DFT results

r²SCAN run on HfNbO4 (#166) (remark: doubtful: it includes the strain energy of another functional's geometry) finished: ΔHf = -3.10 eV atom⁻¹
GGA-PBEsol run on AlPt2 (I4/mmm) finished: volume = 14.5 Å³ per atom
MACE-MPA-0 (machine-learned potential) run on Cs3MoF6 (#225), at p = 15 GPa finished: volume = 18.5 Å³ per atom
PET-OMAD-S (machine-learned potential) run on YSc2InN4 (#25), biaxially strained by +1% in the (001) plane finished: volume = 12.5 Å³ per atom
HSE run on KNbO3 (Pm-3m), +3% biaxial strain in the (001) plane, other dimensions held finished: calculated smallest direct gap = 3.237 eV
PBE+U run on CaNi2Pb2O7 (#36) finished: largest single-site spin moment (m_max) = 1.750 μB
AM05 run on Ni4AgCuIn2 (#6) (remark: doubtful: it includes the strain energy of another functional's geometry) finished: ΔHf = -0.04 eV atom⁻¹
MACE-MPA-0 (machine-learned potential) run on C13Si3 (#156) finished: minimum optical phonon frequency ω_min at the Γ point (imaginary modes negative) = 62.19 cm^-1
optB88-vdW run on PtNi6 (#166), nonmagnetic calculation (remark: doubtful: it includes the strain energy of another functional's geometry) finished: ΔE relative to the ferromagnetic (FM) start = 55.32 meV per Ni atom
GGA-PBEsol run on Co10Pt5Ni (#6) finished: volume = 12.1 Å³ per atom
GGA-PBE run on Nb6Mn16Ge7 (Fm-3m) finished: largest single-site spin moment (m_max) = 1.770 μB
Stillinger-Weber (force field) run on ordered Hg0.6Zn0.4S0.6Se0.4 (#8) finished: G_VRH = 22.07 GPa, VRH Young's modulus = 59.60 GPa, polycrystalline Poisson's ratio ν (Hill average) = 0.350, longitudinal sound speed in the polycrystalline material = 3.744 km s⁻¹, vt (polycrystal) = 1.798 km s⁻¹, Debye temperature derived from elastic moduli = 208.7 K
optB88-vdW run on NbPt3S6Se2 (#10), biaxially strained by -1% in the (100) plane finished: volume = 20.0 Å³ per atom
PBEsol+D3 run on ordered In0.5Ga0.5Sb (#216) finished: volume = 31.5 Å³ per atom
GGA-PBE run on BiPd (#194) finished: volume = 23.2 Å³ per atom; vs observed: volume = 22.04 Å³/atom (diffraction)
GGA-PBEsol run on Au2PdAg (#216) (remark: without LO-TO splitting) finished: highest-frequency Γ mode without LO–TO splitting = 172 cm^-1
GGA-PBE run on LaYNb2O8 (#5), -1% [010] uniaxial strain finished: volume = 13.4 Å³ per atom
LDA run on InGaO3 (#161), lattice fixed to that of BiGaO3 finished: C33 = 188.1 GPa, C44 = 43.81 GPa, polycrystalline Poisson's ratio ν (Hill average) = 0.296, longitudinal sound speed in the polycrystalline material = 5.450 km s⁻¹, vt (polycrystal) = 2.936 km s⁻¹, Debye temperature derived from elastic moduli = 430.1 K
GW (G₀W₀@PBE) run on YScCl6 (#146) finished: calculated smallest direct gap = 7.152 eV
optB86b-vdW run on GeS (germanium(II) sulfide) (#160), biaxially strained by -4.5% in the (0001) plane finished: minimum optical phonon frequency ω_min at the Γ point (imaginary modes negative) = 183.8 cm^-1
rev-vdW-DF2 run on Ge2SbScTe5 (P3m1), -1% uniaxial strain along [1-100] finished: harmonic mean of the directional hole effective masses = 0.130 m_0, strain energy per atom = 0.593 meV atom⁻¹, uniaxial tensile stress (negative in compression) = -0.629 GPa
r²SCAN run on LaLuAl2O6 (#225) finished: average electron effective mass = 0.50 m_0
GGA-PBE run on KBiHf2O6 (#25), uniaxially strained by +3% along [010], zero transverse strain (remark: doubtful) finished: harmonic mean of the directional hole effective masses = 1.833 m_0
GGA-PBEsol run on Lu2Sc2Si3 (#187), at p = 8 GPa finished: volume = 22.2 Å³ per atom